Compound, Space group, Case, Functional, Remark, Result, experimental value
1T-hafnium diselenide, "P-3m1, trigonal", -0.8% uniaxial strain along [11-20], GW (G0W0 from PBE), -, calculated smallest direct gap 1.968 eV, "unstrained HfSe2 (1T, P-3m1): smallest direct gap 2.02 eV (reflectivity)"
FeCu2F4, "P4_122, tetragonal", -, PBE+U, -, largest spin moment on one atom 3.780 μB, -
ordered AlP0.5As0.5, "C2, monoclinic", -, DFT-PBE, -, longitudinal speed of sound in a polycrystal 6.646 km/s; transverse speed of sound in a polycrystal 3.800 km/s; elastic Debye temperature 447.6 K, -
Ba2FeTaO6 (barium iron tantalate), "Fm-3m, cubic", -, r2SCAN+rVV10, doubtful: it includes the strain energy of another functional's geometry, formation energy -3.0 eV per atom, -
ZrO2, P42/nmc, -, r2SCAN+rVV10, -, volume 11 Å³ per atom, volume 11.16 Å³/atom (diffraction)
MoW3S4Se4, "Pm, monoclinic", -0.75% uniaxial strain along [010], DFT-PBE, doubtful, electron effective mass 0.61 electron masses, -
SnVS4, "P3m1, trigonal", "-2.25% biaxial strain in the (0001) plane, other dimensions held", PBE+D3(BJ), -, calculated band gap 0.0 eV, -
WS2, -, "sheet, +2% biaxial strain in its plane", DFT-HSE06, -, electron affinity 4.2 eV, -
VTaC, "P3m1, trigonal", -, PET-OMat-S (machine-learned potential), -, formation energy -0.5 eV per atom, -
gray tin (tin), -, -, vdW-DF2, -, volume 42 Å³ per atom, volume 34.19 Å³/atom (diffraction)
Tl3AsSe3 (thallium arsenic selenide), "R3m, rhombohedral", +2% biaxial strain in the (10-10) plane, DFT-PBE, -, lattice constant c 7.421 Å; density 6.875 g/cm³; mean distance to the nearest neighbour 2.738 Å; shortest distance from Se to its first shell of neighbours 2.427 Å; longest distance from Se to its first shell of neighbours 2.433 Å; strain normal to the (10-10) plane -2.472 %, "unstrained Tl3AsSe3 (R3m): a = 9.87, c = 7.094 Å (single crystal), density 7.83 g/cm³"
wurtzite indium nitride, -, -, DFT-r2SCAN, -, elastic constant C44 50.69 GPa; Poisson's ratio (Hill average) 0.322; Vickers hardness (empirical estimate) 8.554 GPa; longitudinal speed of sound in a polycrystal 5.603 km/s; transverse speed of sound in a polycrystal 2.873 km/s; elastic Debye temperature 383.6 K, "Vickers hardness 11.2 GPa, Debye temperature 660 K (298 K); InN (P63mc): C44 55 GPa (film, grazing-incidence inelastic x-ray scattering)"